La$_3$ZrSb$_5$ in P6$_3$/mcm, #193 by r2SCAN+rVV10 -> cell volume per atom 28.4 Å^3/atom
elpasolite-type Cs$_2$KAgF$_6$ by r2SCAN -> cell volume per atom 19.5 Å^3/atom [observed: volume 19.31 Å³/atom (diffraction)]
TlPbO2Cl in C2/m by HSE06 -> cell volume per atom 20.9 Å^3/atom
FeNiP in P2$_1$/m, #11 by r2SCAN -> cell volume per atom 11.3 Å^3/atom
Cu$_2$MnTe$_2$ in C2/m, #12 by r2SCAN+rVV10 -> cell volume per atom 23.3 Å^3/atom
NaNbSe2 in P63/mmc by r2SCAN+rVV10 -> cell volume per atom 20.1 Å^3/atom [observed: volume 20.10 Å³/atom (diffraction)]
full-Heusler Fe2NbGa in Fm-3m, no spin by r2SCAN -> cell volume per atom 12.6 Å^3/atom
La2Zr3Si4 in P21/c by r2SCAN -> cell volume per atom 21.8 Å^3/atom
BiTe$_2$O$_5$Cl in P4/mmm, #123 by r2SCAN+rVV10 -> cell volume per atom 14.5 Å^3/atom
Mn$_4$CoGa in Pmn2$_1$, #31 by r2SCAN -> cell volume per atom 13.6 Å^3/atom
CdP$_2$ (cadmium diphosphide) in I4$_1$22, #98 by PBE -> cell volume per atom 22.9 Å^3/atom [observed: CdP2 (Pna21): volume 23.07 Å³/atom (diffraction)]
AuIrF8 in C2 by PBE -> cell volume per atom 18.1 Å^3/atom
NaLaZr$_2$O$_6$ in Imm2, #44 by r2SCAN -> cell volume per atom 13.5 Å^3/atom
Gd$_3$Ga$_5$O$_{12}$ garnet by r2SCAN -> cell volume per atom 11.8 Å^3/atom [observed: volume 11.87 Å³/atom (diffraction)]
CsCu$_2$Cl$_3$ in Cmcm, #63 by HSE06 -> cell volume per atom 28.2 Å^3/atom [observed: volume 26.32 Å³/atom (diffraction)]
Ho$_6$Lu$_2$N$_7$ in Fm-3m, #225 by r2SCAN -> cell volume per atom 15.1 Å^3/atom
La$_2$SnI$_2$ in R-3m, #166 by r2SCAN+rVV10 -> cell volume per atom 40.1 Å^3/atom
Y$_3$Ag$_4$Ge$_4$ in Immm, #71 by r2SCAN -> cell volume per atom 20.1 Å^3/atom
Cr$_4$Fe$_5$Ge$_2$ in R-3m, #166 by PBEsol -> cell volume per atom 11.0 Å^3/atom
Hf$_3$Cu$_{10}$Al$_3$ in Pm-3m, #221 by r2SCAN -> cell volume per atom 14.0 Å^3/atom
K$_2$AgCuF$_6$ in Fm-3m, #225 by r2SCAN -> cell volume per atom 14.6 Å^3/atom
Na$_2$Co$_5$O$_{10}$ in C2/m, #12 by r2SCAN+U -> cell volume per atom 11.1 Å^3/atom
Fe$_3$O$_2$(BO$_3$) in Pbam, #55 by r2SCAN+U -> cell volume per atom 10.0 Å^3/atom [observed: volume 10.14 Å³/atom (diffraction)]
Re$_2$RuB$_2$ in P6$_3$/mmc, #194, nonmagnetic calculation by r2SCAN -> cell volume per atom 11.2 Å^3/atom
Ba$_5$OTe$_4$ in P4/nmm, #129 by r2SCAN -> cell volume per atom 39.6 Å^3/atom
Gd$_3$TlB$_4$ in P-6m2, #187 by r2SCAN -> cell volume per atom 16.1 Å^3/atom
RhAsS in Pmn2$_1$, #31 by r2SCAN -> cell volume per atom 16.8 Å^3/atom
Fe$_{11}$O$_{16}$ in P2/m, #10 by r2SCAN+U -> cell volume per atom 10.9 Å^3/atom
Zr6Rh2Au in I4/mcm by r2SCAN -> cell volume per atom 20.2 Å^3/atom
CsYSn2S6 in Cmcm by PBE -> cell volume per atom 33.0 Å^3/atom
TlSb (thallium antimonide) in Pm-3m, #221 by LDA -> cell volume per atom 26.7 Å^3/atom [observed: volume 28.76 Å³/atom (diffraction)]
MnVWO$_6$ in P4$_2$nm, #102 by r2SCAN+U -> cell volume per atom 10.8 Å^3/atom